Net moment: calculated and measured

FeBr2 (P-3m1)
- calculated, r2SCAN meta-GGA: 1.333 μB/atom
- calculated, r2SCAN0: 1.333 μB/atom
- calculated, GGA-PBE: 1.333 μB/atom
- experiment: 1.416 μB (saturation moment per atom, in a saturating field, 4.2 K, magnetization above the metamagnetic transition at 3.15 T)

PuFe2 (Fd-3m)
- calculated, r2SCAN meta-GGA: 0.35 μB/atom
- experiment: 0.767 μB (saturation moment per atom, C15 Laves (MgCu2 type))

LuFe2O4 (R-3m)
- calculated, GGA-PBEsol: 1.286 μB/atom
- calculated, SOGGA11: 1.286 μB/atom
- calculated, r2SCAN meta-GGA: 0 μB/atom
- experiment: 0.4143 μB (saturation moment per atom, charge-ordered layered rhombohedral-derived, magnetisation)
- experiment: 0.414 μB/atom (a saturated moment, from the magnetisation)

Co2HfGa (Fm-3m)
- calculated, DFT-LDA: 0 μB/atom
- calculated, HSE06 hybrid DFT: 0.735 μB/atom
- calculated, GGA-PBEsol: 0.247 μB/atom
- experiment: 0.135 μB (saturation moment per atom, at 4.2 or 5 K)

MnV2O4 (Fd-3m)
- calculated, r2SCAN meta-GGA: 0.143 μB/atom
- calculated, HSE06 hybrid DFT: 0.429 μB/atom
- calculated, PBE0: 0.429 μB/atom
- experiment: 0.3 μB (saturation moment per atom, spinel)

NaCrTe2 (P-3m1)
- calculated, r2SCAN meta-GGA: 0 μB/atom
- calculated, DFT-LDA: 0.75 μB/atom
- calculated, GGA-PBE: 0.75 μB/atom
- experiment: 0.65 μB (saturation moment per atom, single crystal, in a saturating field, 2 K, SQUID magnetometry)

Heusler Rh2MnGe (Fm-3m)
- calculated, HSE06 hybrid DFT: 1.265 μB/atom
- calculated, GGA-PBEsol: 1.162 μB/atom
- calculated, PBE0: 1.265 μB/atom
- experiment: 1.07 μB (saturation moment per atom, L2_1)
- experiment: 1.16 μB (saturation moment per atom, L2_1 Heusler)
- experiment: 1.155 μB (saturation moment per atom, saturation magnetisation)

Heusler Co2NbAl (Fm-3m)
- calculated, r2SCAN meta-GGA: 0.5 μB/atom
- calculated, GGA-PBE: 0.5 μB/atom
- calculated, DFT-LDA: 0.435 μB/atom
- experiment: 0.338 μB (saturation moment per atom, L2_1)

full-Heusler Co2TiSn
- calculated, DFT-LDA: 0.413 μB/atom
- calculated, GGA-PBE: 0.5 μB/atom
- calculated, HSE06 hybrid DFT: 0.505 μB/atom
- experiment: 0.5275 μB (saturation moment per atom)
- experiment: 0.4925 μB (saturation moment per atom, L2_1 Heusler, 5 K, SQUID magnetometry)
- experiment: 0.5 μB (saturation moment per atom, low temperature compared to Tc, SQUID magnetometry)

EuAl2Si2 (P-3m1)
- calculated, DFT-LDA: 1.37 μB/atom
- calculated, GGA-PBE: 1.374 μB/atom
- calculated, GGA-PBEsol: 1.371 μB/atom
- experiment: 1.4 μB (saturation moment per atom, single crystal, in a saturating field, 2 K, SQUID magnetisation)

CrI3 (P3112)
- calculated, DFT-LDA: 0.75 μB/atom
- calculated, PBE+D3(BJ): 0.75 μB/atom
- experiment: 0.775 μB (saturation moment per atom)

Heusler Co2VAl
- calculated, r2SCAN meta-GGA: 0.5 μB/atom
- calculated, GGA-PBE: 0.497 μB/atom
- calculated, GGA-PBEsol: 0.497 μB/atom
- experiment: 0.4875 μB (saturation moment per atom)
- experiment: 0.412 μB (saturation moment per atom, L2_1/B2, partial B2 disorder)
- experiment: 0.46 μB (saturation moment per atom, L2_1)
- experiment: 0.487 μB/atom

NdRh3B (Pm-3m)
- calculated, GGA-PBEsol: 0.501 μB/atom
- calculated, WC: 0.499 μB/atom
- experiment: 0.46 μB (saturation moment per atom, polycrystal, magnetization at 2 K in 120 kOe)

PuSi (Pnma)
- calculated, HSE06 hybrid DFT: 2.941 μB/atom
- calculated, r2SCAN meta-GGA: 2.942 μB/atom
- calculated, GGA-PBEsol: 2.87 μB/atom
- experiment: 0.165 μB (saturation moment per atom, saturation magnetisation)

EuGa2Al2 (I4/mmm)
- calculated, GGA-PBEsol: 1.395 μB/atom
- calculated, HSE06 hybrid DFT: 1.412 μB/atom
- calculated, GGA-PBE: 1.397 μB/atom
- experiment: 1.4 μB (saturation moment per atom, tetragonal ordered BaAl4-type, Al on 4d and Ga on 4e, single crystal, 1.8 K, magnetisation isotherms up to 7 T)

quaternary Heusler MnCoRhSn
- calculated, r2SCAN meta-GGA: 1.292 μB/atom
- calculated, DFT-LDA: 1.241 μB/atom
- calculated, GGA-PBEsol: 1.253 μB/atom
- experiment: 1.208 μB (saturation moment per atom, 5 K, SQUID magnetometry)